When ZnS (P63mc) is measured, the volume is 19.78 Å³/atom (16-layer polytype, diffraction). r²SCAN gives ZnS (P63mc) an atomic volume of 19.6 Å³/atom. GGA-PBEsol predicts that ZrCu2In (Fm-3m) has a single-crystal elastic constant C44 of 78.79 GPa, a Poisson's ratio (Voigt–Reuss–Hill average) of 0.316, a polycrystalline longitudinal elastic wave velocity v_l of 4.890 km s⁻¹, a polycrystalline transverse sound velocity of 2.538 km s⁻¹ and a θ_D from elastic constants of 335.7 K. CAM-B3LYP+SOC gives MgZnHgO3 (P2/m) a VRH shear modulus G of 34.42 GPa, a polycrystalline Young's modulus (Hill) of 95.23 GPa, a highest Gamma-point phonon wavenumber of the calculated cell of 721.3 cm^-1, an energy relative to the composition-weighted average of Zn2HgO3 and Mg2HgO3 in their R-3m forms of -1.683 meV per atom, a Poisson's ratio (Voigt–Reuss–Hill average) of 0.383 and a polycrystalline longitudinal elastic wave velocity v_l of 4.819 km s⁻¹. HSE predicts that Ta2Co (I4/mcm) (-3% biaxial strain in the (001) plane, other dimensions held) has a lowest optical-branch frequency at the BZ center (negative for an imaginary mode) of 113.5 cm^-1. PBEsol+D3(BJ) gives BaAl2SiSe6 (P1) a computed minimum direct band gap of 2.489 eV. optB86b-vdW predicts that LiLa2NbO6 (R3) (remark: doubtful: it includes the strain energy of another functional's geometry) has a heat of formation of -3.23 eV per atom. SevenNet-l3i5 (machine-learned potential) gives NbTaV (Imma) (remark: without LO-TO splitting) a highest Γ-point phonon frequency of 282 cm^-1. Experimentally, unstrained PdNiF6 (LiSbF6 type, R-3) has a saturation moment per atom of 0.177 μB (4.2 K, magnetization vs 1/H). r2SCANh predicts that PdNiF6 (R-3) (+1.5% shear strain between [0001] and [11-20]) has a net magnetic moment μ of 0.25 μ_B/atom. PET-OMat-S (machine-learned potential) gives La2TaNb3Ru6 (I4mm) a VRH shear modulus G of 51.83 GPa, a polycrystalline Young's modulus (Hill) of 138.9 GPa, a highest Gamma-point phonon wavenumber of the calculated cell of 244.1 cm^-1, a Poisson's ratio (Voigt–Reuss–Hill average) of 0.340, a polycrystalline longitudinal elastic wave velocity v_l of 4.584 km s⁻¹ and a polycrystalline transverse sound velocity of 2.259 km s⁻¹. GGA-PBEsol gives ordered Sn0.5Si0.5O2 (I-4) (+3% biaxial strain in the (001) plane) an E_strained − E_unstrained of 2.021 meV per atom and an average in-plane stress (tensile positive) of 0.804 GPa. vdW-DF-cx gives BaCu2Ga2 (I4/mmm) a heat of formation of -0.22 eV per atom. r2SCAN+D3(BJ) predicts that InGaTe3 (Cmc21) has an atomic volume of 32.2 Å³/atom. HSE predicts that CdHgSnSiBi4 (I-4) has an energy relative to the composition-weighted average of Hg2SnSiBi4 and Cd2SnSiBi4 in their I-4 forms of 1.422 meV per atom. HSE predicts that double perovskite Ba2YSbO6 (Fm-3m) has a computed band-gap energy of 5.75 eV. Experiment gives AlAs (zincblende, F-43m) a density of 3.76 g/cm³ (calculated from lattice parameter). r²SCAN predicts that wurtzite AlAs (P63mc) has a crystal density of 3.700 g/cm³, an average nearest-neighbor distance of 2.456 angstrom, a unit cell dimension a of 4.005 angstrom, a unit cell dimension c of 6.586 angstrom and a shortest Al–X distance (X any atom) of 2.456 angstrom. BLYP gives V3Re5 (P4/mmm) a heat of formation of -0.22 eV per atom. r2SCAN+rVV10 gives VTe2 (P-6m2) (+2% biaxial strain in the (0001) plane, other dimensions held) a maximum local spin moment of 1.340 μ_B, an E_strained − E_unstrained of 7.678 meV per atom and an average in-plane stress (tensile positive) of 2.074 GPa. HSE gives ordered Bi2Se0.5Te2.5 (R-3m) (-0.8% uniaxial strain along [1-100]) a computed band-gap energy of 0.72 eV. HSE06+D3 gives AgH4MoNSe4 (I-4) (on the lattice of AgH4MoNS4) a lowest optical-branch frequency at the BZ center (negative for an imaginary mode) of -175.0 cm^-1. r2SCAN-L gives SrMgCu2Zn2 (P-3m1) an atomic volume of 19.4 Å³/atom. r²SCAN gives GaAl2As3 (I-4m2) an atomic volume of 22.8 Å³/atom. DFT-LDA gives YTi2N3 (I4/mmm) (at 6 GPa) an atomic volume of 10.5 Å³/atom. GGA-PBEsol predicts that In3GaN4 (Pm) has a lowest optical-branch frequency at the BZ center (negative for an imaginary mode) of 83.84 cm^-1. WC predicts that Ti3Fe2Zn (P4/mmm) has an electronic density of states near the Fermi level (within about 0.4 eV) of 0.649 states/eV per atom. PET-MAD-S 1.6 (machine-learned potential) gives B3N2P (I-4m2) (remark: without LO-TO splitting) a highest Γ-point phonon frequency of 1051 cm^-1. DFT-LDA gives HfMnAu4 (P4/mmm) (at 4 GPa) a computed band-gap energy of 0.00 eV. In the lab, CrPt3 (Pm-3m) shows a volume of 14.52 Å³/atom (diffraction). DFT-LDA predicts that Cu3Au-type CrPt3 has an atomic volume of 14.1 Å³/atom. GGA-PBEsol predicts that half-Heusler TaFeSb (+0.8% biaxial strain in the (111) plane) has an E_strained − E_unstrained of 2.028 meV per atom and an average in-plane stress (tensile positive) of 2.440 GPa. GGA-PBEsol gives Sc3InBN5 (Imm2) an atomic volume of 11.2 Å³/atom. r²SCAN predicts that NiAsS (Pmn21) has an electronic density of states near the Fermi level (within about 0.2 eV) of 0.594 states/eV per atom, an intraband plasma frequency ω_p (isotropic average) of 4.015 eV and a ρ_0λ averaged over transport directions of 12.50 10⁻¹⁶ Ω m². r²SCAN predicts that ordered Ge0.3Si0.7 (I-4m2) has a CBM effective mass of 0.27 m_e. DFT-LDA predicts that CsHO (Cmc21) (on the lattice of RbHO) has a mean electronic dielectric constant ε_∞ of 3.332 and a n_∞ (orientational average) of 1.825.